Calculated properties

Formula; Symmetry; Case; Theory; Remark; Result; measured
monoclinic Zn4S2SeTe; Pm; under uniaxial strain of +0.8% in the [100] direction; DD-RSH-CAM; -; calculated band gap E_g 2.36 eV; -
rhombohedral GeSb3; R-3m; -; HISS; -; average DOS within approximately ±0.2 eV of the Fermi level 0.260 states/eV per atom; -
cubic ordered Zr0.5Ti0.5V2; F-43m; -; DFT (PBEsol); -; "crystal density 6.264 g/cm³; average nearest-neighbor distance ⟨d_NN⟩ 2.668 Å; a-axis lattice constant 7.137 Å; mean distance between the titanium site and the 16 closest atoms 2.992 Å"; -
Na2InAsI6; R3; -; r²SCAN+D3(BJ); -; atomic volume 37.8 Å³ per atom; -
cubic Nb2CrMn; Fm-3m; -; r2SCAN meta-GGA; -; "average DOS within approximately ±0.2 eV of the Fermi level 0.821 states/eV per atom; mean Fermi velocity ⟨v_F⟩ 3.983 10⁵ m/s"; -
tetragonal SrLi2SiTe4; I-42m; (001)-plane biaxial strain: +2.4%; MACE-MPA-0 (machine-learned potential); -; "strain energy 4.536 meV per atom; mean in-plane normal stress in the tension-positive convention 0.989 GPa"; -
orthorhombic MgZn4SeTe4; Imm2; under uniaxial strain of -2.4% in the [001] direction; r2SCAN meta-GGA; -; static ε_r 9.8; -
tetragonal Ga3P2Sb; I-4m2; -; PET-MAD-S 1.6+D3(BJ) (machine-learned potential); -; "lattice thermal conductivity (κ_xx + κ_yy + κ_zz)/3 at room temperature 26.96 W/m-K; basal-plane (⊥ c) lattice thermal conductivity at room temperature 30.61 W/m-K; orientation-averaged phonon thermal conductivity at room temperature for isotopically pure material 28.02 W/m-K"; -
TiFe2Ga; Fm-3m; -; DFT (PBEsol); -; atomic volume 11.9 Å³ per atom; volume = 12.54 Å³/atom (diffraction)
InB4P4Sb; I-4; -; r2SCAN meta-GGA; -; compression modulus 126 GPa; -
rhombohedral Y2ZrN2; R-3m; -; HSE06+D3(BJ); -; calculated band gap E_g 0.00 eV; -
orthorhombic Sc2AlN3; Immm; at 4 GPa; SCAN0; -; calculated minimum direct band gap 3.850 eV; -
tetragonal B2NP; P-4m2; +3% biaxial strain in (110), no Poisson relaxation; DFT-LDA; -; calculated band gap E_g 1.04 eV; -
orthorhombic EuMg2Au; Cmcm; -; HSE06 hybrid DFT; -; minimum optical phonon frequency ω_min at the Γ point (imaginary modes negative) 49.26 cm-1; -
CsCl-type LiPd; Pm-3m; -; SCAN; -; average DOS within approximately ±0.4 eV of the Fermi level 0.328 states/eV per atom; -
monoclinic In2Al2As3Sb; Cm; -; SevenNet-l3i5 (machine-learned potential); -; atomic volume 28.2 Å³ per atom; -
cubic Gd3ScO; Pm-3m; at 6 GPa; HSE06 hybrid DFT; not the ground state; atomic volume 22.5 Å³ per atom; -
CaZrP2O8; C2/m; on the lattice of SrZrP2O8; r2SCAN meta-GGA; -; "minimum optical phonon frequency ω_min at the Γ point (imaginary modes negative) 46.24 cm-1; mean high-frequency relative permittivity 2.902; isotropically averaged refractive index n(λ → ∞) 1.704"; -
trigonal InAl2As2Bi; P3m1; -; MS2; doubtful: the gap is so narrow that the bands may be crossed or inverted; calculated minimum direct band gap 0.112 eV; -
orthorhombic ZnCd3Se2Te2; Amm2; -; HSE06 hybrid DFT; -; calculated minimum direct band gap 1.373 eV; -
K2CuGaF6; C2/m; -; r²SCAN+D4; -; "minimum optical phonon frequency ω_min at the Γ point (imaginary modes negative) -50.54 cm-1; mean high-frequency relative permittivity 2.015; isotropically averaged refractive index n(λ → ∞) 1.420"; -
InBN2; P-4m2; +3% uniaxial strain along [001]; DFT (PBEsol); -; atomic volume 10.0 Å³ per atom; -
Ba2Sr2AsSbCl2; P2/m; -; DD-RSH-CAM; -; calculated band gap E_g 1.97 eV; -
8H-SiC; -; at 6 GPa; optB88-vdW; -; atomic volume 10.2 Å³ per atom; SiC (8-layer polytype, P63mc) at ambient pressure: volume = 10.34 Å³/atom (diffraction)